Computed values

compound & symmetry & case & method & remark & result & observed \\
\hline
RbLuS2 & R-3m & - & DFT (PBEsol) & - & CBM effective mass 0.48 m₀ & - \\
Cu3Au-type Pt$_3$Sc & - & - & SCAN & - & V/N 15.2 Å^3/atom & volume 15.45 Å³/atom (diffraction) \\
YScIn$_2$N$_4$ & #99 & - & PET-OMat-S (machine-learned potential) & - & G$_{VRH}$ 100.7 GPa; VRH-averaged elastic modulus E 250.8 GPa; C11 301.5 GPa; C12 56.30 GPa; C13 122.0 GPa; C33 274.6 GPa & - \\
NaInO2 & R-3m & - & PET-OMAD-S (machine-learned potential) & - & G$_{VRH}$ 56.93 GPa; VRH-averaged elastic modulus E 141.9 GPa; C11 216.2 GPa; C12 72.02 GPa; C13 39.53 GPa; C33 137.2 GPa & - \\
ZrTi$_2$TaN$_4$ & #99 & - & DFT (PBE) & - & heat of formation -1.50 eV per atom & - \\
InAlP2 & P-4m2 & +0.8% biaxial strain in the (100) plane & GW (G0W0@PBEsol) & - & computed energy gap 2.09 eV & Al0.5In0.5P (alloy, F-43m): smallest direct gap 2.61 eV (film, 6e+17 carriers per cm³, p-type cladding layer in laser structure, photoreflectance) \\
NaTlO2 & R-3m & -1% biaxial strain in the (0001) plane & DFT (PBEsol) & without LO-TO splitting & top zone-centre optical mode 429 cm^-1 & - \\
rock-salt hafnium monocarbide & #225 & - & r2SCAN meta-GGA & - & V/N 12.5 Å^3/atom & - \\
W$_5$Ti$_3$ & #155 & - & DFT (PBE) & - & D(E) averaged from about 0.2 eV below to about 0.2 eV above E$_F$ 1.093 states/eV per atom & - \\
GaAl$_2$Sb$_3$ & #156 & - & DFT (PBEsol) & without LO-TO splitting & top zone-centre optical mode 322 cm^-1 & - \\
AlB2-type hafnium diboride & #191 & external pressure of 10 GPa & DFT (PBEsol) & - & lowest zone-centre optic mode frequency (negative when imaginary) 473.8 cm^-1; electron-phonon coupling strength λ 0.115; electron mean free path at 300 K 55.36 nm & - \\
ordered AlSb$_{0.5}$P$_{0.5}$ & #166 & - & DFT (PBEsol) & - & C13 59.05 GPa; C33 135.4 GPa; C44 40.33 GPa; ν (Hill average) 0.357; speed of sound (longitudinal, polycrystalline) 5.169 km s⁻¹; v$_t$ (polycrystal) 2.441 km s⁻¹ & - \\
ScAlGaN$_3$ & #156 & - & DFT (PBEsol) & - & computed minimum direct band gap 1.982 eV & - \\
ordered Cd$_{0.5}$Mg$_{0.5}$S$_{0.5}$Se$_{0.5}$ & #160 & - & PW91 & - & CBM effective mass 0.16 m₀ & - \\
Zn2SSe & P-4m2 & +4.5% biaxial strain in the (001) plane, other dimensions held & DFT (PBEsol) & - & lowest zone-centre optic mode frequency (negative when imaginary) 82.72 cm^-1 & - \\
Ba$_2$SrHg$_3$ & #164 & - & DFT (PBEsol) & - & V/N 32.8 Å^3/atom & - \\
NiAs-type ScTe & P63/mmc & - & DFT (PBEsol) & - & C13 63.91 GPa; C33 114.6 GPa; C44 68.99 GPa; direction-averaged Drude plasma frequency 3.232 eV; intraband plasma frequency ω$_p$ (E ∥ ab) 2.959 eV; ħω_p,c 3.718 eV & - \\
NbIr3 & Pm-3m & - & revPBE & - & lowest zone-centre optic mode frequency (negative when imaginary) 131.6 cm^-1 & - \\
zinc-blende cadmium sulphide & - & - & HSE06 hybrid DFT & - & computed energy gap 2.19 eV & band gap 2.4 eV (sphalerite) \\
RbSe$_3$Cl & #160 & - & HSE06@PBE & - & computed minimum direct band gap 2.096 eV & - \\
D022 titanium trialuminide & #139 & +2% uniaxial deformation along [110] & EAM (force field) & doubtful: it relaxed to a cell whose proportions differ from the given one's by over 8% & V/N 16.8 Å^3/atom & - \\
CaTl3 & Pm-3m & on the lattice of LaTl3 & DFT-LDA & - & D(E) averaged from about 0.2 eV below to about 0.2 eV above E$_F$ 0.536 states/eV per atom; mean carrier speed at the Fermi energy 9.011 10⁵ m/s & - \\
PtCu$_2$Al & #164 & - & r2SCAN meta-GGA & - & C13 108.3 GPa; C33 304.2 GPa; C44 59.51 GPa; direction-averaged Drude plasma frequency 6.564 eV; intraband plasma frequency ω$_p$ (E ∥ ab) 7.415 eV; ħω_p,c 4.389 eV & - \\
HfPd$_2$Si$_2$ & #139 & - & DFT-LDA & - & V/N 15.1 Å^3/atom & - \\
K3BrO & Pm-3m & on the lattice of K3AuO & GW (G0W0@PBE) & - & computed energy gap 2.02 eV & - \\
antifluorite Na2S & Fm-3m & - & mBJ & - & CBM effective mass 0.45 m₀ & - \\
TiMoC & #109 & - & DFT (PBEsol) & without LO-TO splitting & top zone-centre optical mode 713 cm^-1 & - \\
fluorite cadmium(II) fluoride & #225 & under biaxial strain of -0.8% in the (001) plane & DFT (PBEsol) & - & lowest zone-centre optic mode frequency (negative when imaginary) 223.4 cm^-1; directionally averaged lattice thermal conductivity κ$_L$ at 300 K 4.371 W/m·K; lattice thermal conductivity perpendicular to the c axis at 300 K 4.373 W/m·K; κ$_{ph}$ ∥ c at 300 K 4.366 W/m·K; direction-averaged lattice contribution to the thermal conductivity at 300 K with every element isotopically pure 4.384 W/m·K & unstrained CdF2 (Fm-3m): thermal conductivity 4.4 W/(m K) (300 K, steady-state longitudinal heat flow) \\
delafossite silver indium oxide & #166 & under biaxial strain of -1% in the (0001) plane & DFT (PBEsol) & - & strain component in the direction normal to (0001) 0.562 % & - \\
Nb3Sb & Pm-3n & - & rev-vdW-DF2 & doubtful & D(E) averaged from about 0.2 eV below to about 0.2 eV above E$_F$ 0.479 states/eV per atom & - \\
ordered Si$_{0.5}$Ge$_{0.5}$ & #164 & - & GW (G0W0@PBE) & - & computed minimum direct band gap 0.726 eV & - \\
LaPt$_5$ & #191 & - & DFT (PBEsol) & - & D(E) averaged from about 0.2 eV below to about 0.2 eV above E$_F$ 0.717 states/eV per atom; direction-averaged Drude plasma frequency 4.929 eV; intraband plasma frequency ω$_p$ (E ∥ ab) 4.231 eV; ħω_p,c 6.089 eV; direction-averaged resistivity scaling figure of merit (ρ$_{0λ}$) 10.68 10⁻¹⁶ Ω m²; basal-plane ρλ 14.10 10⁻¹⁶ Ω m² & - \\